First-principles data

Crystal, Symmetry, System, Method, Remark, Result, observed
Cu2Ga3Al3TeS9, "P1, triclinic", -, r²SCAN, -, volume 21 Å³/atom, -
ordered MgTe0.5Se0.5, "Pmmn, orthorhombic", -, r2SCAN+rVV10, -, volume 23 Å³/atom, -
K15O8, F-43m, -, r²SCAN, the magnetic order is undecided, magnetic moment 0.0 μB/atom, -
La2SmO4I, "P4/mmm, tetragonal", -, r²SCAN, -, formation energy -3.4 eV/atom, -
CaY3CuAu3Si4, P63/mmc, -, r²SCAN, -, density 7.28 g/cm³; energy above competing phases 15 meV/atom; cohesive energy 4.76 eV/atom; states at Fermi level 0.25 per eV per atom, -
PbPr6O4(PO4)4, P-1, -, HSE06, -, "electronic permittivity 3.39; lowest optical vibration at Γ 31 cm⁻¹; highest vibration at Γ, with the longitudinal shift 1173 cm⁻¹", -
CsNaCa6Si2As2, "P2/m, monoclinic", -, r²SCAN, -, formation energy -0.8 eV/atom, -
VMo3O8, P1, -, r²SCAN, -, volume 11 Å³/atom, -
MoNi4Cu2Tl, "I-4m2, tetragonal", -, r²SCAN, -, density 9.96 g/cm³; energy above competing phases 89 meV/atom; cohesive energy 4.20 eV/atom; states at Fermi level 0.77 per eV per atom, -
Li2Ga2TiGeO8, P212121, -, "derived from the study of a defect (r2SCAN, against HSE06's band edges), and from the study of self-trapping (r2SCAN, with the carrier's self-interaction removed)", -, cost of replacing a hole by a proton -1.37 eV, -
Mn7O8, Fm-3m, -, HSE06, the magnetic order is undecided, largest atomic moment 4.25 μB; magnetisation 0.21 T; lead of parallel spins over the best other order -68 meV per magnetic atom, -
Al2SiO5, "C2/c, monoclinic", -, HSE06, -, calculated least direct gap 8.00 eV; density 4.01 g/cm³; energy above competing phases 92 meV/atom, "Al2SiO5 (Pnma): band gap 9.1 eV (single crystal, XPS valence edge plus core-level electron energy loss onset); Al2SiO5 (andalusite, Pnnm): density 3.2 g/cm³ (approximate)"
Ba2ZnGaAsO3, P4/nmm, -, HSE06+D3, -, calculated least direct gap 0.77 eV; calculated band gap with spin-orbit coupling 0.65 eV; density 6.63 g/cm³; energy above competing phases 3 meV/atom, -
KNiP, "P4/nmm, tetragonal", -, r²SCAN, -, bulk modulus 14 GPa, -
Hg36O35(O3), "C2, monoclinic", -, HSE06, -, formation energy -0.2 eV/atom, -
Ni13IrO14, "R-3, rhombohedral", -, r2SCAN+U, -, magnetic moment 0.0 μB/atom, -
Ag8NbP7N16, "C2, monoclinic", -, HSE06, -, magnetic moment 0.0 μB/atom, -
RbCuHfS3, Cmcm, -, HSE06, -, volume 23 Å³/atom, -
ordered BeTe0.25S0.75, "Pmc21, orthorhombic", -, derived from a search for surface states (r2SCAN), may differ on a face or cut of like energy, share of the crystal's semilocal gap that the face keeps 93 %, -
BiRhHf15Ti7O48, "Cmm2, orthorhombic", -, r2SCANh, -, volume 12 Å³/atom, -
(001) V2TeO7 surface, "P212121, orthorhombic", -, r²SCAN, -, surface energy 0.1 J/m2, -
(100) K2MgSnO4 surface, "I-4, tetragonal", -, the study of adsorption in HSE06+D4 (starting from r2SCAN's structures), -, adsorption energy of H by HSE06+D4 0.21 eV, -
CoNi2GeAs, Pnma, -, r²SCAN, -, shear modulus 57 GPa; Young's modulus 154 GPa, -
Hf4Ta3Hg2B12, "P-3m1, trigonal", -, r²SCAN, -, magnetic moment 0.0 μB/atom, -
AsSeS, "C2, monoclinic", -, r2SCAN+D4, -, density 4.02 g/cm³; energy above competing phases 23 meV/atom, -
La3AgO6, "P2/m, monoclinic", -, r²SCAN, -, magnetic moment 0.0 μB/atom, -
2H-WTe2, P63/mmc, -, r2SCAN+rVV10, -, formation energy -0.1 eV/atom, "WTe2 (Pmn21): formation enthalpy -38 kJ/mol (single crystal, 298.15 K, fluorine combustion calorimetry)"
Sr2MnMoO6, P21/c, -, r2SCAN+U, -, shear modulus 63 GPa; Young's modulus 164 GPa, -
Sc3HfN, R-3m, (0001) surface, r²SCAN, -, surface energy 1.3 J/m2, -
SrMg2Cl6, "P-31m, trigonal", -, r²SCAN, -, shear modulus 16 GPa; Young's modulus 42 GPa, -
Mo26Sn, "Im-3m, cubic", -, r²SCAN, -, density 10.18 g/cm³; energy above competing phases 20 meV/atom; cohesive energy 5.52 eV/atom; states at Fermi level 0.51 per eV per atom, -
OsW7Sb16O48, P1, -, r2SCANh, -, formation energy -1.7 eV/atom, -